First-principles data

At the r2SCAN+rVV10 level, Lu₄FeI₄ [Ibam, #72] shows a volume of 33.8 Å³ per atom. As measured, SrZrO3 (Pnma) has a volume of 13.79 Å³/atom (diffraction). According to DFT (r2SCAN), SrZrO₃ [P4/mbm, #127] has a volume of 14.0 Å³ per atom. As measured, HBO2 (P21/c) has a volume of 8.79 Å³/atom (183 K, diffraction). At the DFT (r2SCAN) level, HBO₂ [Cc, #9] shows a volume of 6.9 Å³ per atom. At the DFT (PBE) level, Na₄LiB₃O₆ [Im3̄m, #229] shows a volume of 13.5 Å³ per atom. According to r2SCAN+D4, Li₂YBiI₆ [P2₁/m, #11] has a volume of 37.6 Å³ per atom. At the DFT (r2SCAN) level, YNpCN [P4/nmm, #129] shows a volume of 15.5 Å³ per atom. When KSmS2 (R-3m) is measured, the volume is 26.78 Å³/atom (293 K, diffraction). According to r2SCAN+rVV10, KSmS2 [R-3m] has a volume of 26.6 Å³ per atom. At the DFT (PBE) level, Ac2Pt2Bi [P4/mbm] shows a volume of 28.0 Å³ per atom.